DFT results

LaMnSbO6 (P312)
functional: PET-OMat-S (machine-learned potential)
average volume per atom: 13.6 Å³ per atom

BaMgRh2N2 (P4/mmm), same cell size and shape as CaMgRh2N2
functional: AM05
N(E) within ~0.2 eV of EF: 0.678 states/eV per atom

Pd4GeSi (P4/mmm)
functional: DFT-r2SCAN
computed band gap Eg: 0.00 eV

Mo2Ti3Mn (R-3m), same cell size and shape as Ta2Ti3Mn
functional: HSEsol
remark: doubtful: the k-mesh, or the interpolation on it, may be too coarse
N(E) within ~0.2 eV of EF: 0.614 states/eV per atom

MgIn2S4 (P-42m)
functional: PET-MAD-S 1.6 (machine-learned potential)
K0: 39 GPa

HfZrCN (P4/mmm)
functional: DFT-r2SCAN
K0: 260 GPa

BaLaPd2Sb2 (P-3m1)
functional: PET-MAD-S 1.6 (machine-learned potential)
lowest q = 0 optical phonon frequency ν_opt (minus sign if imaginary): 26.78 1/cm

B3 BeTe
functional: RPA@r2SCAN
formation energy per atom: -0.56 eV per atom

NiPtO3 (R-3)
functional: DFT-PBEsol
remark: doubtful
directionally averaged hole effective mass (harmonic mean): 2.094 m_0

L12 Pt3Pb (Pm-3m)
functional: EAM (force field)
average volume per atom: 18.8 Å³ per atom
experimental value: volume 16.71 Å³/atom (diffraction)

YZr5Al4 (P4/mmm)
functional: PET-OMat-S (machine-learned potential)
lowest q = 0 optical phonon frequency ν_opt (minus sign if imaginary): 48.07 1/cm

Ag2Zn2TeO6 (C2/m), at 4 GPa
functional: DFT-HSE06
computed Eg (direct): 2.215 eV

ordered NbAs0.125P0.875 (Cmm2)
functional: DFT-r2SCAN
remark: without LO-TO splitting
top zone-centre optical mode: 392 1/cm

CuP2 (P21/c)
functional: DFT-r2SCAN
lowest q = 0 optical phonon frequency ν_opt (minus sign if imaginary): 88.11 1/cm
average lattice thermal conductivity at 300 K: 2.879 W/m·K
isotropic average of the lattice thermal conductivity tensor at 300 K in the absence of isotopic disorder: 2.887 W/m·K
experimental value: thermal conductivity 3.57 W/(m K) (single crystal, along a, 300 K, less the electrons' part, steady-state comparative method)

CdAu2Ag6Zn3 (C2/m)
functional: PET-OMat-S (machine-learned potential)
aggregate shear-wave velocity VS: 1.401 km/s
θD from the mean sound velocity: 182.2 K

PtO2 (P63mc)
functional: HSE06+D3(BJ)
computed Eg (direct): 3.581 eV

D019 Fe3Ga (P63/mmc), +1.6% uniaxial deformation along [0001], cell otherwise fixed
functional: DFT (LDA)
N(E) within ~0.2 eV of EF: 1.067 states/eV per atom
spin polarization near the Fermi level: 17.98 %
largest single-site spin moment (m_max): 1.806 Bohr magnetons
strain energy: 3.108 meV/atom
longitudinal stress in uniaxial tension (+) or compression (−): 5.771 GPa
experimental value: unstrained Fe3Ga (Fm-3m): ordered moment 1.7 μB (for Fe)

Cd2Ag3 (Immm), uniaxial strain ∥ [001]: -4.5%
functional: AM05
N(E) within ~0.2 eV of EF: 0.277 states/eV per atom
strain energy: 11.02 meV/atom
longitudinal stress in uniaxial tension (+) or compression (−): -4.673 GPa

ZrAuIn2 (P4/mmm)
functional: DFT-HSE06
N(E) within ~0.2 eV of EF: 0.322 states/eV per atom
average electron speed at the Fermi level: 7.169 10⁵ m/s

Mg3V2O8 (Cmce), +1.5% biaxial strain parallel to (100), zero out-of-plane strain
functional: DFT-r2SCAN
remark: without LO-TO splitting
top zone-centre optical mode: 915 1/cm

Zr6PtAg (Pm-3)
functional: WC
N(E) within ~0.2 eV of EF: 1.192 states/eV per atom

Cd3SnS3Se (R3m)
functional: PET-OMAD-S (machine-learned potential)
Voigt–Reuss–Hill shear modulus: 29.15 GPa
Young's modulus E in the Hill approximation: 76.67 GPa
C11: 108.3 GPa
C12: 49.64 GPa
C13: 52.51 GPa
C33: 96.83 GPa

Sr2Cu2ZnO2S2 (I4/mmm)
functional: MS2
remark: doubtful: it includes the strain energy of another functional's geometry
formation energy per atom: -1.51 eV per atom

Mg4GeS5 (I4)
functional: PET-MAD-S 1.6 (machine-learned potential)
lowest q = 0 optical phonon frequency ν_opt (minus sign if imaginary): 96.20 1/cm